{"formula": "spinel CuRh2Se4", "case": "+0.8% biaxial strain in the (001) plane", "xc": "r²SCAN", "density of states within about 0.4 eV of the Fermi level [states/eV per atom]": 0.453, "energy relative to the unstrained cell [meV/atom]": 1.059, "mean in-plane stress, positive in tension [GPa]": 1.109}
{"formula": "HfSnO4", "sg": "P4/mmm", "xc": "LDA", "lowest optical phonon at the zone centre (negative if imaginary) [cm⁻¹]": -369.5}
{"formula": "HfZr3O8", "sg": "Amm2", "case": "+1% biaxial strain in the (010) plane, other dimensions held", "xc": "r²SCAN", "energy relative to the unstrained cell [meV/atom]": 2.402, "mean in-plane stress, positive in tension [GPa]": 3.826}
{"formula": "MnFePd", "sg": "I4mm", "case": "+3.6% shear strain between [001] and [100]", "xc": "PW91", "net moment [μB/atom]": 0.00}
{"formula": "wurtzite GaN", "sg": "P63mc", "observed": "band gap 3.4 eV (hexagonal)", "xc": "GW (G₀W₀@PBEsol)", "theoretical band gap [eV]": 2.77}
{"formula": "Sr2PbHfO6", "sg": "Pmm2, no. 25", "xc": "MACE-MPA-0 (machine-learned potential)", "remark": "without LO-TO splitting", "top optical phonon [cm-1]": 695}
{"formula": "plumbic oxide", "sg": "P4_2/mnm, no. 136", "xc": "PW91", "theoretical smallest direct gap [eV]": 1.100}
{"formula": "cadmium monoxide", "sg": "F-43m, no. 216", "observed": "CdO (rocksalt, Fm-3m): highest zone-centre phonon 262 cm⁻¹ (infrared measurements)", "xc": "PBEsol", "remark": "without LO-TO splitting", "top optical phonon [cm-1]": 336}